Simulation summary

[DFT-r2SCAN] Ni₂CoAl₄ [R-3m, No. 166]: energy of formation = -0.16 eV/atom
[DFT-PBEsol] Hf4CO2N [P4/mmm]: energy of formation = -1.96 eV/atom
[DFT-PBEsol] Rh3Sn4 [R-3m]: energy of formation = -0.38 eV/atom
[DFT-HSE06] Hg₅SnSe₄Te₂ [Pmm2, No. 25] (remark: doubtful: it includes the strain energy of another functional's geometry): energy of formation = 0.02 eV/atom
[rVV10] ordered CrBr₃.₅Cl₀.₅ [Cm, No. 8]: energy of formation = -0.89 eV/atom
[WC] Pb₂Zn₆Se₄Te₃S [Fmm2, No. 42] (remark: doubtful: it includes the strain energy of another functional's geometry): energy of formation = -0.38 eV/atom
[DFT (LDA)] Cu₂SO₄ [P2/c, No. 13] (remark: doubtful: it includes the strain energy of another functional's geometry): energy of formation = -1.03 eV/atom; vs experimental value: Cu2SO4 (Fddd): formation enthalpy = -179.6 kcal/mol, or -1.113 eV/atom (298 K)
[DFT-HSE06] BaSc2FeO6 [R-3]: energy of formation = -2.62 eV/atom
[DFT-r2SCAN] Mn₂FeGe₃ [Cmmm, No. 65]: energy of formation = -0.09 eV/atom
[PET-OMat-S (machine-learned potential)] NbSn₂Se₂Te₄ [P3m1, No. 156] (remark: doubtful: it includes the strain energy of another functional's geometry): energy of formation = -0.17 eV/atom
[BEEF-vdW] ordered Hf₀.₇₅Ti₀.₂₅S₂ [R-3m, No. 166]: energy of formation = -1.56 eV/atom
[DFT-r2SCAN] Sc₆Zn₆SnSi₂ [C2/m, No. 12]: energy of formation = -0.46 eV/atom
[MS0] LaCrRh₆ [P4/mmm, No. 123]: energy of formation = -0.13 eV/atom
[DFT-PBEsol] Nb₂MoAl₇Co [Cm, No. 8]: energy of formation = -0.28 eV/atom
[DFT-PBEsol] Ni₁₀AlGaAs₂ [I4/mmm, No. 139]: energy of formation = -0.36 eV/atom
[vdW-DF2] Ag₂Cu₅ [C2/c, No. 15] (remark: doubtful: it includes the strain energy of another functional's geometry): energy of formation = 0.18 eV/atom
[DFT-r2SCAN] Ag₂CuSn₂ [I4mm, No. 107]: energy of formation = 0.14 eV/atom
[DFT-HSE06] Cs3RhF6 [R-3]: energy of formation = -2.54 eV/atom
[r²SCAN+rVV10] Hf₈Co₄As₃P [Cm, No. 8] (remark: doubtful: it includes the strain energy of another functional's geometry): energy of formation = -0.82 eV/atom
[PET-OMat-S (machine-learned potential)] La₃GdIn₄ [P4/mmm, No. 123]: energy of formation = -0.52 eV/atom
[DFT-PBEsol] TiCo₆Si₅ [Cmmm, No. 65]: energy of formation = -0.60 eV/atom
[DFT-r2SCAN] cubic Laves phase ScCo₂ (remark: doubtful): energy of formation = -0.31 eV/atom; vs experimental value: formation enthalpy = -97.5 kJ/mol (give or take 0.022, by direct synthesis calorimetry)
[DFT (LDA)] Bi2Te3-type In₂Te₃ (remark: doubtful: it includes the strain energy of another functional's geometry): energy of formation = -0.23 eV/atom; vs experimental value: In2Te3 (cubic, F-43m): formation enthalpy = -191.6 kJ/mol (298 K)
[MACE-MPA-0+D3(BJ) (machine-learned potential)] AlGa₃TeSeS₂ [P1, No. 1], ordered P1 structure with 0% unlike-atom pairs: energy of formation = -0.59 eV/atom
[GAM] Zr₄PtIn₂Ga [I4mm, No. 107] (remark: doubtful: it includes the strain energy of another functional's geometry): energy of formation = -0.46 eV/atom
[DFT-PBEsol] ZrNi₈ [I4/mmm, No. 139]: energy of formation = -0.17 eV/atom
[SCAN+rVV10] Fe₆Cu₃PdNi₂ [P4/mmm, No. 123] (remark: doubtful: it includes the strain energy of another functional's geometry): energy of formation = -0.02 eV/atom
[WC] LaAgO [P4/nmm]: energy of formation = -2.01 eV/atom
[DFT-PBEsol] RbKNb₂O₆ [Amm2, No. 38]: energy of formation = -2.61 eV/atom
[MS2] Fr₄Mg₂Se₃O [Cm, No. 8] (remark: doubtful: it includes the strain energy of another functional's geometry): energy of formation = -1.39 eV/atom
[DFT-HSE06] TiGeO₄ [I-4, No. 82]: energy of formation = -2.48 eV/atom
[MS-PBEl] HfCo₇ [P-6m2, No. 187] (remark: doubtful: it includes the strain energy of another functional's geometry): energy of formation = 0.00 eV/atom